Task: estimate the PBEsol result for thortveitite-type Sc2Ge2O7 (space group C2/m).
Answer: bulk modulus 150 GPa

Q: What does HSE06 give for rhombohedral MoGeO<sub>2</sub> (space group R-3m, #166) (remark: without LO-TO splitting)?
A: The top optical phonon is 609 cm⁻¹.

Q: What does rev-vdW-DF2 give for Ti2Pt2GeC (space group R3m)?
A: The mean electron mass is 0.36 electron masses.

Q: What does HSE12s give for GeSi2C2Sn (space group P3m1)?
A: The density of states within about 0.2 eV of the Fermi level is 0.097 states/eV per atom.

Task: estimate the SevenNet-0 (machine-learned potential) result for tetragonal InAgAuPd (space group I-4m2, #119) (-3.6% biaxial strain in the (100) plane) (remark: without LO-TO splitting).
Answer: top optical phonon 148 cm⁻¹

Task: estimate the AM05 result for orthorhombic Al<sub>2</sub>CuZnPd<sub>4</sub> (space group Cmmm, #65).
Answer: energy of formation -0.67 eV per atom

Q: What does r2SCAN give for tetragonal VTlCs<sub>2</sub>Se<sub>4</sub> (space group I-42m, #121) (remark: doubtful)?
A: The hole mass (harmonic mean over directions) is 1.322 m_e.

Q: What does HISS give for LaFe2Si2 (space group I4/mmm)?
A: The lowest optical phonon at the zone centre (negative if imaginary) is 135.6 cm⁻¹.

Task: estimate the r2SCAN+D3(BJ)-ATM result for rhombohedral Ga<sub>2</sub>AlLaO<sub>6</sub> (space group R-3, #148).
Answer: volume 12.3 Å³ per atom

Q: What does r2SCAN+rVV10 give for orthorhombic CuBa<sub>2</sub>O<sub>3</sub> (space group Immm, #71) (+0.5% uniaxial strain along [001])?
A: The volume is 16.8 Å³ per atom.

Q: What does PBEsol on HSE06 bands + SOC give for cubic PtTiSi (space group F-43m, #216)?
A: The electron mobility at 300 K (mean over directions) is 236.0 cm²/(V s), the electron mobility at 300 K (in the strained plane, on average) is 236.0 cm²/(V s), the electron mobility at 300 K (normal to the strained plane) is 236.0 cm²/(V s), the hole mobility at 300 K (mean over directions) is 64.51 cm²/(V s), the hole mobility at 300 K (in the strained plane, on average) is 64.51 cm²/(V s) and the hole mobility at 300 K (normal to the strained plane) is 64.51 cm²/(V s).

Task: estimate the HSE06 result for RhPt (space group Pm-3m).
Answer: density of states within about 0.2 eV of the Fermi level 0.792 states/eV per atom and mean Fermi velocity 7.035 10⁵ m/s

As measured, MgB2 (P6/mmm) has a volume of 9.68 Å³/atom (diffraction).
Q: What does r2SCAN+SOC give for AlB2-type magnesium diboride (space group P6/mmm, #191)?
A: The volume is 9.5 Å³ per atom.

Task: estimate the r2SCAN result for rhombohedral Ca<sub>4</sub>N<sub>2</sub>HI (space group R-3m, #166).
Answer: density 3.397 g/cm³, mean distance to the nearest neighbour 2.585 Å, lattice constant a 3.698 Å, lattice constant c 39.16 Å and mean distance from the Ca site to its first shell of neighbours 2.533 Å

Task: estimate the PBEsol result for trigonal RhCaO<sub>6</sub>I (space group P312, #149).
Answer: theoretical band gap 1.23 eV

Task: estimate the PBEsol result for orthorhombic aluminum niobate (space group Pnc2, #30).
Answer: elastic Debye temperature 615.8 K

Task: estimate the r2SCAN result for cubic Zn<sub>4</sub>TiZr (space group F-43m, #216) (+2.25% biaxial strain in the (001) plane, other dimensions held).
Answer: lowest optical phonon at the zone centre (negative if imaginary) 101.2 cm⁻¹

As measured, InSe (P63/mmc) has a band gap of 1.28 eV.
Task: estimate the HSE06+D3 result for beta-InSe (space group P63/mmc).
Answer: theoretical smallest direct gap 1.292 eV

Task: estimate the vdW-DF-cx result for Na2Ag2Br3I (space group P4/mmm).
Answer: volume 26.3 Å³ per atom

Q: What does HSE06 give for monoclinic SrH<sub>2</sub>PbO<sub>2</sub>BrCl (space group Cm, #8)?
A: The theoretical band gap is 4.42 eV.

Task: estimate the rVV10 result for trigonal Ti<sub>3</sub>S<sub>3</sub>Se<sub>2</sub>Te (space group P3m1, #156) (on the lattice of Mo3S3Se2Te).
Answer: theoretical band gap 0.00 eV

Task: estimate the PBEsol+U result for wolframite-type nickel molybdate (-2% biaxial strain in the (001) plane) (remark: not the ground state).
Answer: net moment 0.33 μB per atom

As measured, Ga2S3 (Cc) has a band gap of 3.2 eV.
Task: estimate the HSE06 result for Ga2S3 (space group Imm2).
Answer: theoretical smallest direct gap 2.767 eV

Q: What does rVV10 give for Hg3Ga3Te2SeI3 (space group P31m) (remark: without LO-TO splitting)?
A: The top optical phonon is 234 cm⁻¹.